DFT results

triclinic Sr2WCO6 [P-1] by HISS -> calculated band gap 3.3 eV
tetragonal K2CdO2 [I4/mmm] by PBEsol -> volume 21 Å³ per atom [observed: K2CdO2 (Pbcn): volume = 19.20 Å³/atom (diffraction)]
KTlI2 [R3m], +3% uniaxial strain along [11-20] by PET-OMat-S (machine-learned potential) (remark: without LO-TO splitting) -> highest zone-center phonon frequency 98 cm⁻¹
monoclinic SnCO2Cl [C2/m] by r2SCAN+rVV10 -> volume 17 Å³ per atom
Sc3RhAl3Si2 [P-62m] by LDA (VWN) -> calculated band gap 0.0 eV
monoclinic CsNaZnO2 [C2/c] by optB88-vdW -> hole mass (harmonic mean over directions) 1.628 m_e
tetragonal Ti2MoSn [P4/mmm] by MS-B86bl -> density of states within about 0.2 eV of the Fermi level 0.593 states/eV per atom, mean Fermi velocity 3.224 10⁵ m/s
tetragonal Cu2ZnI4 [P-42m] by HSE06 -> lowest optical phonon at the zone centre (negative if imaginary) 48.34 cm⁻¹
AuIn2 [Fm-3m] by MS2 -> density of states within about 0.2 eV of the Fermi level 0.323 states/eV per atom, mean Fermi velocity 12.11 10⁵ m/s
Cd2Be2SSe3 [P3m1] by HSE06 -> lowest optical phonon at the zone centre (negative if imaginary) 29.91 cm⁻¹
cubic Mg3HgS4 [P-43m] by GAM -> formation energy -0.8 eV per atom
NiV [Pm-3m] by r2SCAN (remark: without LO-TO splitting) -> highest zone-center phonon frequency 242 cm⁻¹
tetragonal CsKMgSe2 [I-4m2] by LDA -> calculated smallest direct gap 1.615 eV
cubic ZrNb3 [Fm-3m] by OFR2 -> volume 19 Å³ per atom
LuIrCoIn [F-43m] by PBEsol -> volume 16 Å³ per atom
monoclinic PbCdSn2Se4 [P2/m], biaxially strained by +0.8% in the (001) plane by PET-OMAD-S (machine-learned potential) -> lowest optical phonon at the zone centre (negative if imaginary) 33.91 cm⁻¹
rock-salt indium nitride [Fm-3m], [110] axis strained uniaxially by -3% by GFN1-xTB (tight binding) -> lowest optical phonon at the zone centre (negative if imaginary) 246.1 cm⁻¹
orthorhombic CsRbH2Po2 [Amm2] by PBEsol -> density of states within about 0.4 eV of the Fermi level 0.438 states/eV per atom, energy of mixing from RbHPo and CsHPo in the Amm2 structure 3.972 meV/atom
tetragonal Ge2Si [I-4m2] by r2SCAN -> volume 22 Å³ per atom
monoclinic Bi2Sb2SSeTe4 [Cm], [001] axis strained by +2%, remaining dimensions unchanged by r2SCAN+D3(BJ) -> energy relative to the unstrained cell 2.820 meV/atom, uniaxial stress, positive in tension 1.390 GPa
monoclinic FeCr2S4 (iron chromium sulfide) [C2/m], pressure: 6 GPa by PBEsol+DMFT -> largest lasting moment of a d shell in the paramagnet 0.617 μB, largest instantaneous moment of a d shell 2.043 μB, mass enhancement of the quasiparticles 1.624
orthorhombic Cu2Al [Cmc21] by r2SCAN -> lowest optical phonon at the zone centre (negative if imaginary) 79.43 cm⁻¹
orthorhombic ScTiAu2 [Pmma] by rMS-RPBEl -> density of states within about 0.2 eV of the Fermi level 0.742 states/eV per atom, spin polarisation near the Fermi level 21.20 %, largest spin moment on one atom 0.512 μB
rhombohedral Ba2CuSi [R3m], same cell size and shape as Ba2PtSi by r2SCAN -> resistivity at 300 K 59 μΩ cm